Simulation summary

compound; symmetry; system; expt.; functional; remark; result
stishovite (silicon dioxide); -; (110) surface, 6.0 Å thick film; bulk SiO2 (P42/mnm): optical gap 8.75 eV (single crystal, 290 K, optical absorption threshold); HSE06@PBE; -; calculated minimum direct band gap 6.067 eV
orthorhombic ordered Ge0.5Sn0.25Si0.25O2; Immm; -; -; PBE; doubtful: it includes the strain energy of another functional's geometry; energy of mixing ΔE_mix (reference states: GeSiO4 and GeSnO4, both in space group Cmmm) 32.76 meV per atom
triclinic ordered BiSbSe1.5Te1.5; P1; neutral Se-site vacancy (V(Se)) (next to 2 Bi and 4 Sb), 30-atom supercell; -; HSE06; -; "calculated largest energy gap near the Fermi level 0.680 eV; calculated HOMO-LUMO gap 0.680 eV"
wurtzite InP; P63mc; (10-10) surface, 7.1 Å film; InP (F-43m): ionisation energy 5.7 eV (sum of gap and electron affinity); PBE+D3; -; ionization energy 5.1 eV
BaZn2Sn2 intermetallic; -; thin film exposing the (100) face, ~7 Å thick, outermost Ba replaced by Cs; -; WC; -; density of states within about 0.2 eV of the Fermi energy 0.522 states/eV per atom
tetragonal silver indium telluride; P-4m2; -; AgInTe2 (chalcopyrite, I-42d): bulk modulus 29.6 GPa; PBEsol; -; B0 45 GPa
trigonal SnSi2 (tin silicide); P3m1; Sb dopant on a Sn site (Sb(Sn)) (site 1 of 4), on 1 of 12 sublattice sites; -; r²SCAN; -; density of states within about 0.4 eV of the Fermi energy 0.181 states/eV per atom
tetragonal cadmium(II) chloride; P-4m2; free-standing 2D crystal, layer count 2; -; LDA; -; electron affinity (EA) 5.0 eV
hexagonal aluminum monoxycarbide; P-6m2; -; -; r²SCAN; -; "calculated largest energy gap near the Fermi level 2.472 eV; calculated HOMO-LUMO gap 2.472 eV"
orthorhombic HfNiSi2 (hafnium nickel silicide); Pmn21; (100) surface, 3.9 Å thick film; -; PBE; -; γ_surf 1.5 J m-2
B1 rubidium fluoride; -; (001) surface, 16.8 Å thick film; bulk RbF (Fm-3m): band gap 10.4 eV; PBEsol+D3(BJ); doubtful; calculated minimum direct band gap 5.675 eV
trigonal ordered K1.5Na0.5SO4; P-3m1; -; -; PBEsol; -; calculated bandgap 5.5 eV
zinc blende aluminum nitride; -; (110) surface, 9.3 Å thick film; -; PET-OMAD-S+D3(BJ) (machine-learned potential); -; γ_surf 2.8 J m-2
cubic ordered SrZr0.5Ti0.5O3; Fm-3m; -; -; PBEsol; -; "direction-averaged optical dielectric constant 5.349; static refractive index n(0) averaged over directions 2.313; linear birefringence (e-ray index minus o-ray index) 0.000"
rhombohedral thallium arsenic selenide; R3m; (11-20) surface, 14.6 Å thick film; -; PBEsol; -; "mean nearest-neighbour distance 2.676 Å; film thickness measured between the outermost atomic centers 13.53 Å; shortest nearest-neighbor distance 2.378 Å"
hexagonal MoRu intermetallic; P-6m2; (11-20) surface, 9.6 Å thick film; -; PBEsol; -; electron work function 4.3 eV